First-principles data

r²SCAN run on CHf4N3 (space group I4/mmm, No. 139), at 4 GPa finished: (V − V0)/V0 = -1.386 %
GGA-PBE run on Al2GaInSe6, nanosheet, biaxially strained in plane by +3.6% (remark: doubtful) finished: IP = 6.06 eV
GGA-PBEsol run on GaIn2Sb3Te9, nanosheet finished: unit-cell parameter a = 7.274 angstrom, mean NN distance = 2.905 angstrom, thickness between the outermost atoms = 7.042 angstrom
r²SCAN run on wurtzite InP (space group P6_3mc, No. 186) finished: V/N = 25.7 Å3/atom; vs lab value: InP (F-43m): volume 25.27 Å³/atom (diffraction)
GGA-PBEsol run on ordered Mg0.25Zn0.75O (space group Amm2, No. 38) finished: conduction-band effective mass = 0.22 mₑ
GGA-PBEsol run on SeTeW, nanosheet finished: unit-cell parameter a = 3.380 angstrom, b-axis length = 5.829 angstrom, mean NN distance = 2.584 angstrom, thickness between the outermost atoms = 3.769 angstrom, shortest bond length from W to its first coordination sphere = 2.522 angstrom, distance from tungsten to the furthest atom in its first coordination sphere = 2.712 angstrom
GGA-PBE run on InN (space group P63/mmc) finished: bulk modulus B = 141 GPa; vs lab value: InN (P63mc): bulk modulus 126 GPa (powder)
PET-OMAD-S (machine-learned potential) run on Co2HfSi2 (space group I4/mmm, No. 139), under uniaxial strain of +0.8% in the [001] direction finished: V/N = 13.0 Å3/atom
GFN1-xTB (tight binding) run on wurtzite InAs (space group P63mc) finished: V/N = 28.1 Å3/atom; vs lab value: InAs (F-43m): volume 27.79 Å³/atom (diffraction)
LDA (VWN) run on As2Pd (space group I4/mmm, No. 139), +2.4% biaxial strain parallel to (001) finished: average DOS within approximately ±0.2 eV of the Fermi level = 0.407 states/eV per atom, average band velocity magnitude at EF = 7.936 10⁵ m/s
PBE0 run on MoSSe (space group P6_3mc, No. 186) finished: computed energy band gap = 1.89 eV; vs lab value: MoSSe (P3m1): band gap 1.96 eV (film, 1 layer, 13 K, scanning tunnelling spectroscopy)
GGA-PBEsol run on Co2NiCu (space group R3m), +1.6% biaxial strain in the (10-10) plane finished: magnetic moment per atom = 0.91 μB/atom